Calculated properties

compound & symmetry & system & method & result & lab value \\
\hline
Ti2Pt2NiCuAl2 & P-4m2 & -2% uniaxial strain along [001] & SG4 & average DOS within approximately ±0.2 eV of the Fermi level 0.633 states/eV per atom; E$_{strained}$ − E$_{unstrained}$ 0.608 meV/atom; σ (uniaxial, tension positive) -0.730 GPa & - \\
Ti3In & I4/mmm & - & PBEsol & basal-plane resistivity due to electron-phonon scattering at 300 K 29.81 μΩ cm; c-axis ρ$_e$-ph at 300 K 105.2 μΩ cm; dimensionless electron–phonon coupling λ$_{el}$-ph 0.328; average distance an electron travels between collisions at 300 K 4.029 nm & - \\
LiAgZnSiSe4 & I-4 & - & r2SCAN-L & m$_h$* (harmonic average over directions) 0.933 m_0 & - \\
MgTe & R3m & -1% biaxial strain in the (0001) plane & HSE06 & calculated smallest direct gap 3.307 eV & unstrained MgTe (F-43m): band gap = 3.6 eV \\
Cs$_3$PS$_3$ & R3m, No. 160 & - & MACE-MPA-0 (machine-learned potential) & Hill shear modulus 4.55 GPa; E$_{Hill}$ 12.37 GPa; second-order elastic constant C$_{11}$ 20.64 GPa; second-order elastic constant C$_{12}$ 6.02 GPa; second-order elastic constant C$_{13}$ 12.66 GPa; second-order elastic constant C$_{33}$ 40.49 GPa & - \\
LaMgNi$_2$Ga$_2$ & P$\bar{3}$m1, No. 164 & - & HSE06 & calculated band gap E$_g$ 0.00 eV & - \\
C54-TiSi$_2$ & - & +1% biaxial strain parallel to (010) & PBEsol & dimensionless electron–phonon coupling λ$_{el}$-ph 0.277; average distance an electron travels between collisions at 300 K 11.80 nm & - \\
Ge2Si3C2 & R3m & at 2 GPa & PBEsol & average DOS within approximately ±0.4 eV of the Fermi level 0.181 states/eV per atom & - \\